With rev-vdW-DF2, we obtain for AlGa7Se5Te3 (space group P3m1, #156) (at 4 GPa) a volume of 24.4 Å³ per atom.
Calculations on Mn3N (space group P6322) (-1.6% biaxial strain in the (10-10) plane) with SevenNet-l3i5 (machine-learned potential) yield a total energy per atom referenced to zero strain of 4.921 meV atom⁻¹ and an average in-plane stress (tensile positive) of -4.686 GPa.
Calculations on Ag3AuS2 (space group R32, #155) with r2SCAN meta-GGA yield a CBM effective mass of 0.50 m_e.
With M05-2X, we obtain for AlCrLa2O6 (space group P4/mmm, #123) (remark: not the ground state) a largest local spin magnetic moment μ_spin of 2.805 Bohr magnetons.
Calculations on CLaNbSi2V (space group P4/mmm, #123) (at 15 GPa) with TASK yield an electronic density of states near the Fermi level (within about 0.4 eV) of 0.459 states/eV per atom.
With PET-OMat-S (machine-learned potential), we obtain for Ag3Cr (space group Pm-3m, #221) a longitudinal sound velocity v_l (polycrystalline) of 3.663 km/s, a polycrystalline transverse sound velocity of 1.819 km/s and a Debye temperature from elastic constants of 233.8 K.
With MS-PBEl, we obtain for Mn2C (space group Pnnm) (+1.6% uniaxial strain along [010]) (remark: doubtful) a volume of 10.4 Å³ per atom.
With MACE-MPA-0 (machine-learned potential), we obtain for PdPt2Ta3 (space group P4/mmm, #123) an elastic stiffness constant C44 of 119.5 GPa, a ν (Hill average) of 0.331, a longitudinal sound velocity v_l (polycrystalline) of 4.615 km/s, a polycrystalline transverse sound velocity of 2.318 km/s and a Debye temperature from elastic constants of 304.9 K.
Calculations on MnNiPd2 (space group P4/mmm, #123) with DFT (PBEsol) (remark: not the ground state) yield an electronic density of states near the Fermi level (within about 0.2 eV) of 1.222 states/eV per atom, a ⟨v_F⟩ of 2.517 10⁵ m/s, a spin polarization near the Fermi level of -47.41 %, an arithmetic mean of the Voigt and Reuss shear moduli of 59.78 GPa, a Hill Young's modulus E_H of 160.9 GPa and an elastic stiffness constant C11 of 263.6 GPa.
With DFT-LDA, we obtain for CaAl2As2 (space group R-3m) (+1.8% shear strain between [1-100] and [11-20]) (remark: doubtful: the gap is so narrow that the bands may be crossed or inverted) a computed minimum direct energy gap of 0.751 eV.
With r²SCAN+rVV10, we obtain for Al5Ni6Pb (space group Cmmm, #65) a ΔE_f of -0.43 eV atom⁻¹.
With DFT-LDA, we obtain for BaPb2Te3 (space group P-3m1, #164) a Debye temperature from elastic constants of 179.7 K.
Calculations on chloranil (C6Cl4O2) with DD-PBE0 yield a computed minimum direct energy gap of 3.778 eV.
Calculations on stannite Cu2HgSnSe4 (space group I-42m) (+2.4% biaxial strain in the (001) plane) with r²SCAN+D3(BJ) yield a computed bandgap energy of 0.00 eV. Measurements on unstrained Cu2HgSnSe4 (tetragonal, I-42m) find a band gap of 0.17 eV.
With DFT (PBEsol), we obtain for S2Sc6Zn (space group P-62m, #189) (P-62m order with 0% unlike pairs) an electronic density of states near the Fermi level (within about 0.4 eV) of 1.187 states/eV per atom.
With SevenNet-l3i5 (machine-learned potential), we obtain for W2CoPt2Si4 (space group P3m1) an arithmetic mean of the Voigt and Reuss shear moduli of 24.56 GPa, a Hill Young's modulus E_H of 70.43 GPa, an elastic stiffness constant C11 of 199.3 GPa, an elastic stiffness constant C12 of 155.0 GPa, an elastic stiffness constant C13 of 169.0 GPa and an elastic stiffness constant C33 of 234.1 GPa.
With r2SCAN meta-GGA, we obtain for As5Ga2In3 (space group C2, #5) (-1.2% biaxial strain in the (100) plane) a first-shell As bond distance (max.) of 2.633 Å and a lattice strain Δd/d_0 of the (100) planes of 1.065 %.
Calculations on CoGeLa (space group P4/nmm, #129) (spins alternating (001) planes) with DFT (PBEsol) yield a lattice parameter a of 4.125 Å, a c lattice constant of 6.996 Å, a density ρ of 7.545 g/cm^3 and an avg. NN distance r_NN of 2.595 Å. Experimentally, CoGeLa (P4/nmm) has a = 4.194, c = 7.028 Å (diffraction).
Calculations on L10 NiFe (space group P4/mmm) with MS-B86bl (remark: doubtful: it includes the strain energy of another functional's geometry) yield a ΔE_f of -0.10 eV atom⁻¹.
Calculations on Hf4MoNbSe6Te6 (space group P1, #1) with MS0 (remark: doubtful: it includes the strain energy of another functional's geometry) yield a ΔE_f of -0.83 eV atom⁻¹.
Calculations on N8Ti3Y5 (space group R-3m, #166) (+0.8% uniaxial strain along [1-100]) with DFT (PBEsol) yield an electronic density of states near the Fermi level (within about 0.4 eV) of 0.271 states/eV per atom, a total energy per atom referenced to zero strain of 0.831 meV atom⁻¹ and a uniaxial stress σ (positive in tension) of 2.705 GPa.
With DFT (PBEsol), we obtain for high-temperature hexagonal Al2BaO4 (+2.4% biaxial strain in the (0001) plane, other dimensions held) a computed bandgap energy of 3.72 eV. In experiments on Al2BaO4 (P63), the optical gap is 6.5 eV (roughly, at 10 K, by ultraviolet excitation spectroscopy, on a powder).
With r2SCAN meta-GGA, we obtain for GdHO (space group R-3m, #166) (+1.5% biaxial strain in the (0001) plane) a computed bandgap energy of 2.88 eV.
With HSE06 hybrid DFT, we obtain for Pb4S3Se2Sn (space group I4/mmm, #139) a computed bandgap energy of 0.48 eV.
With MACE-MPA-0 (machine-learned potential), we obtain for AgCo4Ni3 (space group P3m1, #156) (-0.75% biaxial strain in the (0001) plane) a volume of 11.7 Å³ per atom.
With r²SCAN+D3(BJ), we obtain for 1T-NbSe2 a ΔE_f of -0.95 eV atom⁻¹.
Calculations on AsGa2In2P3 (space group Pm, #6) with r2SCAN meta-GGA yield a minimum first-shell distance around P of 2.371 Å and a first-shell P bond distance (max.) of 2.561 Å.
With SevenNet-l3i5 (machine-learned potential), we obtain for As2In7N3Sb2 (space group P1, #1) a ΔE_f of 0.09 eV atom⁻¹.
With r2SCAN meta-GGA, we obtain for Hg2SeTe (space group R3m, #160) an arithmetic mean of the Voigt and Reuss shear moduli of 13.41 GPa, a Hill Young's modulus E_H of 36.55 GPa, an elastic stiffness constant C11 of 66.98 GPa, an elastic stiffness constant C12 of 35.33 GPa, an elastic stiffness constant C13 of 30.71 GPa and an elastic stiffness constant C33 of 71.98 GPa.
Calculations on Co8Ga4NbTa3 (space group Pm-3m, #221) (spins alternating (110) planes) with DFT (PBEsol) yield a volume of 12.6 Å³ per atom.
Calculations on Cu2HgS4Ti (space group I-42m, #121) with r2SCAN meta-GGA yield a CBM effective mass of 0.66 m_e.
Calculations on TeZr2 (space group P63/mmc, #194) with DFT (PBEsol) yield a K_0 of 101 GPa.